Calculated properties

r2SCAN+rVV10 gives tetragonal La4Ni3Sb8 [I-42m] a net moment of 0.0 μB per atom.
DFT-r2SCAN gives hexagonal Zr5Si3N [P63/mcm] a ratio of the second-greatest to the greatest of the three principal plasma energies of 0.65, a share of sunlight that a flat surface absorbs of 50 %, a transmittance of daylight through a film 10 nm thick of 24 %, a plasmonic quality −ε1/ε2 at 633 nm of 0.00, a reflectance at 633 nm of 48 % and a contrast of the reflectance between polarisations at 633 nm of 3 points.
DFT-r2SCAN predicts that the rhombohedral TlLaS2(0001) surface [R-3m] has an ionization potential of 4.8 eV.
Boltzmann equation in r2SCAN+rVV10 gives tetragonal BeSnSb2 [I-42d] a share of the lattice thermal conductivity that is tunnelling between modes at 300 K by the Boltzmann equation in r2SCAN of 0.40 %, a ratio of the best direction's lattice thermal conductivity to the worst's at 300 K by the Boltzmann equation in r2SCAN of 1.14, a lattice thermal conductivity in its worst direction at 300 K by the Boltzmann equation in r2SCAN of 18.41 W/(m K), a mean width of the phonons, as a share of their frequency, in r2SCAN with dispersion forces at 300 K of 0.4 % and a mean lattice thermal conductivity at 300 K by the Boltzmann equation in r2SCAN of 20.17 W/(m K).
DFT-r2SCAN predicts that the cubic CdZn3S4(3 3 1) surface [P-43m] (remark: may be polar) has a surface energy of 0.7 J/m².
DFT-r2SCAN gives A15 triniobium aluminide [Pm-3n] an energy of formation of -0.2 eV per atom. In the lab, it shows a formation enthalpy of -77 kJ/mol (powder, 298 K, Knudsen effusion vapour pressure).
DFT-HSE06 predicts that tetragonal Ga2GeSe [I-42d] has a computed least direct gap of 1.27 eV.
r2SCAN+rVV10 predicts that the orthorhombic YWN2(1 1 2) surface [Pnma] has a surface energy of 2.1 J/m².
DFT-r2SCAN gives skutterudite Co2Ge3S3 a bulk modulus of 119 GPa.
Boltzmann equation in r2SCAN, with Ge's mass set to 28.1 gives tetragonal GeSiS4 [I-4] (temperature: 300, mass of: Ge, mass: 28.1) a share of the lattice thermal conductivity that is tunnelling between modes at 300 K by the Boltzmann equation in r2SCAN, with one element's mass changed of 1.00 %, a share of the heat-carrying phonons' scattering that is by four-phonon collisions at 300 K by the Boltzmann equation in r2SCAN, with one element's mass changed of 11.0 %, a free path beyond which half of the heat is carried at 300 K by the Boltzmann equation in r2SCAN, with one element's mass changed of 43.8 nm, a lattice thermal conductivity along a at 300 K by the Boltzmann equation in r2SCAN, with one element's mass changed of 10.10 W/(m K), a lattice thermal conductivity along b at 300 K by the Boltzmann equation in r2SCAN, with one element's mass changed of 10.10 W/(m K) and a lattice thermal conductivity along c at 300 K by the Boltzmann equation in r2SCAN, with one element's mass changed of 12.97 W/(m K).
r2SCAN+rVV10 gives Mg2SnSiN4 [I-42m] a volume of 12 Å³ per atom.
DFT-r2SCAN gives orthorhombic Hf3B3C [Cmcm] a volume of 12 Å³ per atom.
DFT-r2SCAN gives the hexagonal Mn3Ir(20-21) surface [P63/mmc] a surface energy of 1.9 J/m².
DFT-r2SCAN gives orthorhombic Ni3RhSi4 [Pmn21] a resistivity at 300 K of 28 μΩ cm.
r2SCAN+rVV10 gives PaSc [P4/mmm] (remark: the magnetic order is undecided) a largest atomic moment of 0.40 μB, a magnetisation of 0.00 T, a size of the spin polarisation at Fermi level of 0.00 % and a lead of parallel spins over the best other order of -3 meV per magnetic atom.
DFT-r2SCAN gives the Ti2Ni-type Mg2Pd(3 3 1) surface a surface energy of 1.1 J/m².
r2SCAN, from the optical spectrum gives orthorhombic Cu5As2 [Ibam] a plasma energy of the free electrons of 4.80 eV.
r2SCAN+U predicts that the (31-42) surface of CaNi3(CO3)4 [R32] has a surface energy of 0.8 J/m².
DFT-r2SCAN gives rhombohedral ThHfN2 [R-3m] a root-mean-square Fermi velocity of 6.89 10⁵ m/s, a plasma frequency along a of 5.05 eV, a plasma frequency along b of 5.05 eV and a plasma frequency along c of 4.09 eV.
the Boltzmann equation for a metal (on r2SCAN's electron-phonon coupling, with PBEsol's spin-orbit correction) gives rock-salt HfN [Fm-3m] (spin-orbit: if heavy) a phonon-limited resistivity at 300 K in r2SCAN, with any correction for spin-orbit coupling of 16.33 μΩ cm, a phonon-limited resistivity at 300 K along the best direction of 16.33 μΩ cm, a ratio of the highest to the lowest resistivity by direction of 1.00, a mean free path of electrons at 300 K in r2SCAN, with any correction for spin-orbit coupling of 4.3 nm, a Drude lifetime of the electrons at 300 K in r2SCAN, with any correction for spin-orbit coupling of 3.6 fs and a resistivity at 300 K of a square wire 8 nm wide in r2SCAN, with any correction for spin-orbit coupling of 22.7 μΩ cm.
DFT-HSE06 predicts that orthorhombic CuSe3Br [Pmna] has a computed least direct gap of 1.97 eV.
DFT-HSE06 gives Mg3Al2Si3O12 garnet a computed least direct gap of 7.11 eV. In experiments on it, the band gap is 8.7 eV (pyrope, 300 K, normal-incidence specular reflectance).
DFT-r2SCAN gives orthorhombic calcium metaniobate (CaNb2O6) [Pbcn] a density of 4.72 g/cm³, an energy above competing phases of -34 meV/atom and a cohesive energy of 6.68 eV/atom. Experimentally, CaNb2O6 (Pbcn) has a density of 4.72 g/cm³.
DFT-HSE06 gives orthorhombic NaGe2N3 [Cmc21] a net moment of 0.0 μB per atom.